With r²SCAN, we obtain for tetragonal double perovskite Sr2GaSbO6 (remark: without LO-TO splitting) a highest zone-center phonon of 784 cm-1.
In experiments on Sn3O4 (monoclinic, P21/c), the highest zone-centre phonon is 700 cm⁻¹ (film, 295 K, Raman). With r2SCAN+rVV10, we obtain for Sn3O4 (P21/c) (remark: without LO-TO splitting) a highest zone-center phonon of 722 cm-1.
Calculations on calcium fluosilicate (Fm-3m) with r²SCAN (remark: without LO-TO splitting) yield a highest zone-center phonon of 717 cm-1.
Calculations on CaNiTeO6 (P312) with r2SCAN+U (remark: without LO-TO splitting) yield a highest zone-center phonon of 707 cm-1.
With PBE0, we obtain for Ca3PbTi8F40 (Cm) (remark: without LO-TO splitting) a highest zone-center phonon of 746 cm-1.
Calculations on Mg4Nb2O9 (P-3c1) with r²SCAN (remark: without LO-TO splitting) yield a highest zone-center phonon of 807 cm-1.
Calculations on InGa2AlO6 (Cm) with r²SCAN (remark: without LO-TO splitting) yield a highest zone-center phonon of 749 cm-1.
Calculations on ZrSi2O6 (C2/c) with r²SCAN (remark: without LO-TO splitting) yield a highest zone-center phonon of 1109 cm-1.
Experiment gives ZnMoO4 (P2/c) a highest zone-centre phonon of 878 cm⁻¹ (powder, FT-Raman). With r²SCAN, we obtain for α-zinc molybdenum oxide (remark: without LO-TO splitting) a highest zone-center phonon of 996 cm-1.
With r²SCAN, we obtain for Sm2Ti2O7 (Fd-3m) (remark: without LO-TO splitting) a highest zone-center phonon of 758 cm-1.
Calculations on Mg2ZnO3 (P-3m1) with r²SCAN (remark: without LO-TO splitting) yield a highest zone-center phonon of 635 cm-1.
With r²SCAN, we obtain for β-gallium sesquiselenide (Cc) (remark: without LO-TO splitting) a highest zone-center phonon of 284 cm-1.
With HSE06, we obtain for MnGa2O4 (Fd-3m) (remark: without LO-TO splitting) a highest zone-center phonon of 713 cm-1.
Calculations on arsenic dioxide (Pnma) with r2SCAN+rVV10 (remark: without LO-TO splitting) yield a highest zone-center phonon of 959 cm-1.
In the lab, As2O3 (P21/c) shows a highest zone-centre phonon of 814 cm⁻¹ (Raman). Calculations on arsenious oxide (P21) with r2SCAN+D4 (remark: without LO-TO splitting) yield a highest zone-center phonon of 833 cm-1.
With r²SCAN, we obtain for Ca3BN3 (P4/mmm) (remark: without LO-TO splitting) a highest zone-center phonon of 1723 cm-1.
With HSE06, we obtain for Sr2LaSbO6 (P21/c) (remark: without LO-TO splitting) a highest zone-center phonon of 713 cm-1.
Measurements on TaON (P21/c) find a highest zone-centre phonon of 835 cm⁻¹ (powder, Raman at ambient conditions). Calculations on gamma-tantalum oxide nitride with r²SCAN (remark: without LO-TO splitting) yield a highest zone-center phonon of 961 cm-1.
With r²SCAN, we obtain for olivine-type dicalcium germanate (remark: without LO-TO splitting) a highest zone-center phonon of 753 cm-1.
Calculations on Sr23BeHf4O32 (Cm) with r2SCAN0 (remark: without LO-TO splitting) yield a highest zone-center phonon of 872 cm-1.
Calculations on Ba2CrTaO6 (P63/mmc) with r²SCAN (remark: without LO-TO splitting) yield a highest zone-center phonon of 833 cm-1.
With r²SCAN, we obtain for perovskite SrBiO3 (remark: without LO-TO splitting) a highest zone-center phonon of 556 cm-1.
When ZrW2O8 (P213) is measured, the highest zone-centre phonon is 1030 cm⁻¹ (powder, 298 K, Raman). Calculations on zirconium tungstate (P-3m1) with r2SCAN+rVV10 (remark: relaxed again to a c axis 7% shorter than its try's; without LO-TO splitting) yield a highest zone-center phonon of 1048 cm-1.
Calculations on Hf3SnO8 (P2) with r²SCAN (remark: without LO-TO splitting) yield a highest zone-center phonon of 775 cm-1.
With r2SCAN+rVV10, we obtain for AgGa2AsSe2 (I-4m2) (remark: without LO-TO splitting) a highest zone-center phonon of 275 cm-1.
Calculations on orthorhombic neodymium orthochromite with r²SCAN (remark: without LO-TO splitting) yield a highest zone-center phonon of 718 cm-1.
Experiment gives MoO3 (Pnma) a highest zone-centre phonon of 1000 cm⁻¹ (298 K, b_u Mo-O1 stretch, infrared spectroscopy). Calculations on alpha-molybdic anhydride with r2SCAN+D4 (remark: without LO-TO splitting) yield a highest zone-center phonon of 1061 cm-1.
Calculations on Zn4Te3Se (P-43m) with r2SCAN+rVV10 (remark: without LO-TO splitting) yield a highest zone-center phonon of 191 cm-1.
Calculations on La2B4O9 (P-1) with HSE06 (remark: without LO-TO splitting) yield a highest zone-center phonon of 1369 cm-1.
Calculations on Er2Te4O11 (C2/c) with r²SCAN (remark: without LO-TO splitting) yield a highest zone-center phonon of 793 cm-1.
With r²SCAN, we obtain for AgTa3O8 (Ibam) (remark: without LO-TO splitting) a highest zone-center phonon of 862 cm-1.
Calculations on TiW2O8 (P-3m1) with r2SCAN+rVV10 (remark: without LO-TO splitting) yield a highest zone-center phonon of 1064 cm-1.